DFT results

Formula; Space group; System; Method; Remark; Result; experiment
Ga2AlP2As; Cm, no. 8; -; vdW-DF3-opt1; doubtful: it includes the strain energy of another functional's geometry; formation energy -0.44 eV per atom; -
cobalt platinum bromide CoPtBr6; R-3, no. 148; -; PET-OMat-S (machine-learned potential); -; "elastic constant C44 15.25 GPa; Poisson's ratio (Hill average) 0.294; longitudinal speed of sound in a polycrystal 2.786 km/s; transverse speed of sound in a polycrystal 1.505 km/s; elastic Debye temperature 168.9 K"; -
tungsten oxide WO3; P-42_1m, no. 113; -; HISS; -; calculated band gap 3.21 eV; WO3 (P21/c): band gap = 2.75 eV (crystalline)
YMnSi; P4/nmm; -; SevenNet-l3i5 (machine-learned potential); -; formation energy -0.61 eV per atom; -
cadmium gallium bismuth selenide CdGaBiSe; R3m, no. 160; -; DFT-LDA; -; "elastic constant C33 94.83 GPa; elastic constant C44 17.97 GPa; Poisson's ratio (Hill average) 0.312; longitudinal speed of sound in a polycrystal 3.431 km/s; transverse speed of sound in a polycrystal 1.793 km/s; elastic Debye temperature 194.4 K"; -
Mo4Pt; R-3m; -; DFT (PBEsol); without LO-TO splitting; highest zone-center phonon frequency 242 cm⁻¹; -
tungsten molybdenum carbide WMo2C3; Amm2, no. 38; -; r2SCAN meta-GGA; -; "electron-phonon coupling constant λ 0.182; electrons' mean free path at 300 K 21.66 nm"; -
PdCuSb2; P-3m1; -; rSCAN; -; "density of states within about 0.2 eV of the Fermi level 0.373 states/eV per atom; mean Fermi velocity 8.095 10⁵ m/s"; -
lanthanum lutetium vanadium oxide LaLuV2O8; I-4m2, no. 119; -; HSE06 hybrid DFT; -; volume 14.0 Å³ per atom; -
yttrium scandium carbide Y4Sc2C3; C2/m, no. 12; -; r2SCAN meta-GGA; -; density of states within about 0.2 eV of the Fermi level 0.774 states/eV per atom; -
NaZnCdAlSe3S; P1, no. 1; -; DFT (PBEsol); -; formation energy -0.82 eV per atom; -
intermetallic V2Al2Zn; P-1, no. 2; -; WC; -; density of states within about 0.4 eV of the Fermi level 0.723 states/eV per atom; -
niobium vanadium nitride NbVN2; P-6, no. 174; -; HSE06 hybrid DFT; -; density of states within about 0.4 eV of the Fermi level 0.060 states/eV per atom; -
1T-HfSe2; P-3m1; -1% uniaxial strain along [0001]; rev-vdW-DF2; -; "lowest optical phonon at the zone centre (negative if imaginary) 95.39 cm⁻¹; mean lattice thermal conductivity at 300 K 8.085 W/(m K); lattice thermal conductivity across the c axis at 300 K 10.75 W/(m K); lattice thermal conductivity along the c axis at 300 K 2.763 W/(m K); mean lattice thermal conductivity at 300 K with a single isotope of each element 8.169 W/(m K)"; -
rock-salt SnTe; Fm-3m, no. 225; -; r2SCAN meta-GGA; -; "shear modulus (Hill average) 30.73 GPa; Young's modulus (Hill average) 74.80 GPa; elastic constant C11 126.5 GPa; elastic constant C12 2.81 GPa; elastic constant C44 18.45 GPa; Poisson's ratio (Hill average) 0.217"; shear modulus = 19.7 GPa (ultrasonic pulse echo), Young's modulus = 51.2 GPa (ultrasonic pulse echo), C11 = 112.5 GPa (298 K), C12 = 7.5 GPa (298 K), C44 = 11.72 GPa (298 K), Poisson's ratio = 0.267 (isotropic average of measured elastic constants)
intermetallic Ba2Zn; Amm2, no. 38; -; PET-OMat-S (machine-learned potential); doubtful: it relaxed to a cell whose proportions differ from the given one's by over 8%; lowest optical phonon at the zone centre (negative if imaginary) 48.04 cm⁻¹; -
GaAlNP; P3m1; -; SevenNet-l3i5 (machine-learned potential); without LO-TO splitting; highest zone-center phonon frequency 661 cm⁻¹; -
silver copper thallium telluride AgCuTl2Te4; I-4, no. 82; -; DFT (PBEsol); -; bulk modulus 43 GPa; -
α-Ta2C; -; -; HSE06 hybrid DFT; -; density of states within about 0.2 eV of the Fermi level 0.205 states/eV per atom; -
intermetallic Sc3PdGa2; P4/mmm, no. 123; -; mBEEF; -; volume 18.4 Å³ per atom; -
hafnium titanium indium boride HfTi2InB; P4/mmm, no. 123; -; HSE06 hybrid DFT; without LO-TO splitting; highest zone-center phonon frequency 695 cm⁻¹; -
TaWMo4; Cmmm; -; r2SCAN+SOC; -; density of states within about 0.2 eV of the Fermi level 0.449 states/eV per atom; -
intermetallic Pd10CdIn; C2/m, no. 12; -; TPSS; doubtful: it includes the strain energy of another functional's geometry; formation energy -0.26 eV per atom; -
H; I4/mmm, no. 139; external pressure of 1 GPa; rVV10; without LO-TO splitting; highest zone-center phonon frequency 4390 cm⁻¹; H2 (P63/mmc) at ambient pressure: highest zone-centre phonon = 4150 cm⁻¹ (coherent Raman spectroscopy of the Q1(0) vibron)
V2AlC MAX phase; P6_3/mmc, no. 194; -; r2SCAN meta-GGA; -; lowest optical phonon at the zone centre (negative if imaginary) 111.6 cm⁻¹; -
Al6P3As2Sb; P3m1, no. 156; cell parameters taken from Ga6P3As2Sb; SCAN0; -; calculated band gap 1.82 eV; -
magnesium cadmium selenide MgCd3Se4; P-43m, no. 215; -; DFT (PBEsol); -; formation energy -0.72 eV per atom; -
YPt3Ge; P4mm; -; HSE06 hybrid DFT; -; formation energy -1.08 eV per atom; -
Ca2Cu4Te3Se; Cm, no. 8; -; SevenNet-l3i5+D3(BJ) (machine-learned potential); -; formation energy -0.66 eV per atom; -
potassium sodium arsenide KNa2As; Fm-3m, no. 225; -; DFT-LDA; -; bulk modulus 26 GPa; -
L12 Fe3Ga; Pm-3m, no. 221; (001)-plane biaxial strain: +2%; PET-OMat-S (machine-learned potential); -; lowest optical phonon at the zone centre (negative if imaginary) 170.5 cm⁻¹; -
In2Ge2Te7; Fd-3m, no. 227; -; MACE-MPA-0 (machine-learned potential); without LO-TO splitting; highest zone-center phonon frequency 127 cm⁻¹; -